Task: estimate the PBEsol result for Al substituting for Sn in AuSn (Cmcm) (under -1.5% of biaxial strain in the (11-20) plane, 1 in 16).
Answer: energy of substitution -0.1 eV

Task: estimate the r²SCAN+rVV10 result for SnSb2Se2Te2 (No. 160).
Answer: cell length a 4.187 Å, cell parameter along the c axis 41.31 Å, calculated density 6.158 g/cm^3, mean nearest-neighbor separation 2.903 Å and mean layer spacing 13.77 Å

Q: What does PBE give for the (11-20) surface of CdZn2O3 (P3m1) (8.4 Å film)?
A: The surface energy per unit area is 0.7 J/m².

Q: What does PBEsol give for a (010)-oriented surface of AlBNAs (No. 8) (6.6 Å thick film)?
A: The EA is 4.1 eV.

Task: estimate the WC result for the Lu(Ni) (q = 0) defect in LuNi2Si2 (No. 139) (25-atom supercell at -1% (001) epitaxial strain).
Answer: density of states N(E) averaged over approximately E_F ± 0.4 eV 0.466 states/eV per atom

Q: What does PBE+D3(BJ) give for a (110)-oriented surface of NaTl (No. 221) (16.3 Å thick film)?
A: The density of states N(E) averaged over approximately E_F ± 0.2 eV is 0.537 states/eV per atom.

Task: estimate the PET-OMat-S (machine-learned potential) result for RuCuAl4 (I422).
Answer: lowest zone-center optical phonon frequency (negative if imaginary) 101.2 cm^-1

Task: estimate the PET-OMat-S (machine-learned potential) result for a (010)-oriented surface of PdNiGeSi (No. 11) (5.2 Å thick film).
Answer: surface energy per unit area 1.2 J/m²

Q: What does PET-MAD-S 1.6 (machine-learned potential) give for CdZrSb2 (No. 156)?
A: The elastic tensor component C44 is 14.66 GPa and the ν_H is 0.349.

Task: estimate the LDA result for HfZr2TiSi4 (No. 6).
Answer: density of states N(E) averaged over approximately E_F ± 0.4 eV 0.358 states/eV per atom

Q: What does r²SCAN+D3(BJ) give for an ultrathin sheet of Bi2InSbTe6 (No. 8) (thickness 1 layer)?
A: The mean nearest-neighbor separation is 2.996 Å, the thickness between the outermost atoms is 7.435 Å, the cell length a is 4.318 Å and the b-axis length is 7.482 Å.

Task: estimate the r²SCAN+rVV10 result for TaPtSe4 (No. 164).
Answer: density of states N(E) averaged over approximately E_F ± 0.4 eV 0.305 states/eV per atom

Task: estimate the PBEsol result for Al2Pd3 (No. 139).
Answer: density of states N(E) averaged over approximately E_F ± 0.4 eV 0.339 states/eV per atom

Task: estimate the HSEsol result for an ultrathin sheet of BiSb3Te6 (No. 6) (thickness 1 layer).
Answer: calculated min. direct gap 1.229 eV
As measured, bulk BiSb3Te6 (alloy, R-3m) has a band gap of 0.17 eV (FTIR absorption edge).

Task: estimate the HSE06 result for the Bi(Sb) (q = 0) defect in a sheet of Bi4Sb2Te9 (30-atom simulation cell).
Answer: calculated maximum bandgap in the neighbourhood of the Fermi energy 1.265 eV and calculated HOMO-LUMO gap 1.265 eV

Q: What does PBE give for the (100) surface of GdCuAs2 (P4/nmm) (3.9 Å film)?
A: The surface energy per unit area is 0.9 J/m².

Q: What does PBE give for a (100)-oriented surface of lautite (CuAsS) (No. 62) (5.7 Å thick film)?
A: The mean nearest-neighbor separation is 2.243 Å, the distance between the top and bottom atomic planes of the slab is 3.944 Å and the smallest interatomic separation is 2.227 Å.

Task: estimate the r²SCAN result for Pt3PdSi4 (Pmc21) (remark: doubtful: it includes the strain energy of another functional's geometry).
Answer: E_f -0.7 eV per atom

Task: estimate the HSE06 result for a sheet of Sn2S3Se (Cm) (2 layers).
Answer: calculated min. direct gap 1.766 eV

Q: What does PBE give for Hf2S2SeTe (Pm)?
A: The density of states N(E) averaged over approximately E_F ± 0.4 eV is 0.331 states/eV per atom.

Task: estimate the r²SCAN result for the V(Si) (q = 0) defect in Y2AlSi2 (No. 12) (35-atom simulation cell).
Answer: density of states N(E) averaged over approximately E_F ± 0.4 eV 0.405 states/eV per atom

Q: What does PBEsol give for SnGeSe4 (No. 82) (ε_biaxial = +1.5%, strain plane (001))?
A: The calculated maximum bandgap in the neighbourhood of the Fermi energy is 1.376 eV and the calculated HOMO-LUMO gap is 1.376 eV.

Q: What does r²SCAN+rVV10 give for an ultrathin sheet of γ-GaSe (3L) (remark: doubtful)?
A: The EA is 3.9 eV.
In experiments on GaSe (phase not stated), the electron affinity is 3.35 eV.

Task: estimate the PET-OMat-S (machine-learned potential) result for a (11-20)-oriented surface of NbCrAlC (No. 187) (4.5 Å thick film).
Answer: surface energy per unit area 2.4 J/m²